First-principles data

Li$_{2}$FeCoO$_{4}$ in C2/m; DFT (LDA) (remark: doubtful: it includes the strain energy of another functional's geometry); energy of formation: -1.8 eV/atom
Cu$_{2}$SnS$_{3}$ in Cc, (001) in-plane biaxial strain of -3%, no out-of-plane cell relaxation; r2SCAN+rVV10 (remark: doubtful: so small a gap may close between the k-points); calculated band gap: 0.0 eV
α-NaS in P-62m, uniaxial strain ε = -3% along [1-100]; PET-MAD-S 1.6 (machine-learned potential); energy relative to the unstrained cell: 2.597 meV/atom; uniaxial stress, positive in tension: -1.277 GPa
Zn$_{4}$InGaO$_{7}$ in P6$_{3}$/mmc; DFT-PBE; energy of formation: -1.5 eV/atom
Ta3NbC4 in P4/mmm; rev-vdW-DF2; density of states within about 0.2 eV of the Fermi level: 0.334 states/eV per atom
Ag in C2/m, under biaxial strain of +2.4% in the (001) plane; DFT-PBE; volume: 18 Å³/atom; vs measured: unstrained Ag (Fm-3m): volume = 17.06 Å³/atom (diffraction)
GaN, same cell size and shape as AlN; DFT-PBE; mean distance to the nearest neighbour: 1.905 Å; mean distance from the Ga site to its 4 nearest neighbours: 1.905 Å
rock salt GaSb; DFT-PBEsol (remark: doubtful); energy relative to the R-3m structure: -124.4 meV/atom
ScAlO$_{3}$ perovskite in Pnma; DFT-PBEsol; volume: 9 Å³/atom; vs measured: volume = 9.30 Å³/atom (283 K, diffraction)
ferroelectric orthorhombic ZrO$_{2}$, uniaxial strain ε = +0.8% along [001]; rigid-ion Morse (force field); energy relative to the unstrained cell: 0.971 meV/atom; uniaxial stress, positive in tension: 3.417 GPa
KW3O9 in P6mm, +1.6% uniaxial strain along [0001]; DFT-PBE; density of states within about 0.4 eV of the Fermi level: 0.130 states/eV per atom; energy relative to the unstrained cell: 5.482 meV/atom; uniaxial stress, positive in tension: 7.817 GPa
PbSi2Ge3 in P3m1; MACE-MPA-0 (machine-learned potential); volume: 25 Å³/atom